Computed values

ordered AgBr0.2I0.8 [I4/mmm] by PBEsol => elastic constant C13 33.87 GPa, elastic constant C33 77.20 GPa, elastic constant C44 9.84 GPa, Poisson's ratio (Hill average) 0.371, longitudinal speed of sound in a polycrystal 3.018 km/s, transverse speed of sound in a polycrystal 1.366 km/s
Ga2BP3 [I-4m2] by PET-OMAD-S (machine-learned potential) => bulk modulus 102 GPa
CdZn5S3Se3 [P3m1] by r2SCAN => hole mass (harmonic mean over directions) 0.396 m_e
ZrTi2B6 [R-3m], using the Ti2GaB6 cell parameters by HSE06 (remark: without LO-TO splitting) => highest zone-center phonon frequency 991 cm-1
ordered Hf0.5Ti0.5Zn [Fm-3m] by vdW-DF3-opt1 => theoretical band gap 0.00 eV
Pb3CdSSe3 [Cm] by PBEsol (remark: doubtful) => mean electron effective mass 0.19 m_e
CsKLa2O4 [P-6m2] by r2SCAN => mean electron effective mass 0.65 m_e
CF5NS2 [P-1], pressure: 1 GPa by HSE06+D3(BJ) => theoretical smallest direct gap 4.696 eV
BaSn3O4 [P-62c] by PBEsol+D3(BJ) => theoretical band gap 1.79 eV
NaLiS [P42/mmc] by HSE06 => formation energy -1.22 eV/atom
LuNi2B2C [I4/mmm], under uniaxial strain of +0.5% in the [001] direction by PET-MAD-S 1.6 (machine-learned potential) => energy relative to the unstrained cell 0.174 meV/atom, uniaxial stress, positive in tension 1.091 GPa
ScGaAl3N5 [Imm2] by PBEsol => volume 11.4 Å³/atom
ScTiCu4ZnAl [P4/mmm] by r2SCAN => formation energy -0.32 eV/atom
SrN3F [P21/m] by r2SCAN => mean distance from the F site to its 16 nearest neighbours 3.009 Å
InAl3P2As2 [Amm2], +3.6% [100] uniaxial strain, lateral dimensions fixed by PBEsol => energy relative to the unstrained cell 11.62 meV/atom, uniaxial stress, positive in tension 4.438 GPa
cubic Hf3N4 [I-43d], under uniaxial strain of +1.5% in the [110] direction by HSE06 => volume 10.8 Å³/atom; vs experimental value: unstrained Hf3N4 (I-43d): volume 10.75 Å³/atom (diffraction)
AlP [I4mm] by SCAN => volume 17.5 Å³/atom
ordered Mg0.5Hg0.5S [P3m1], under uniaxial strain of +1.5% in the [1-100] direction by HSE06 => theoretical band gap 1.47 eV
Al2AsSb [P-4m2], -1.5% uniaxial strain along [110], other dimensions held by r2SCAN => mean distance to the nearest neighbour 2.524 Å, shortest distance from As to its first shell of neighbours 2.490 Å, longest distance from As to its first shell of neighbours 2.490 Å
InAl3AsBi3 [Amm2] by PET-OMat-S (machine-learned potential) => volume 32.4 Å³/atom
L12 TaRh3 [Pm-3m], under uniaxial strain of +2.4% in the [001] direction by r2SCAN+rVV10 => density of states within about 0.2 eV of the Fermi level 0.496 states/eV per atom, mean Fermi velocity 5.478 10⁵ m/s, energy relative to the unstrained cell 8.432 meV/atom, uniaxial stress, positive in tension 7.897 GPa
SrSnP [P21/m] by HSE06 => volume 28.1 Å³/atom
B6AsP3Sb2 [P1] by RPA@r2SCAN => formation energy -0.13 eV/atom
ZnSe [P3m1], +2% biaxial strain parallel to (0001) by r2SCAN => lowest optical phonon at the zone centre (negative if imaginary) 26.45 cm⁻¹, mean electronic relative permittivity 6.391, long-wavelength refractive index (mean over directions) 2.528; vs experimental value: unstrained ZnSe (F-43m): electronic permittivity 6, refractive index 2.4 (at 2500 nm)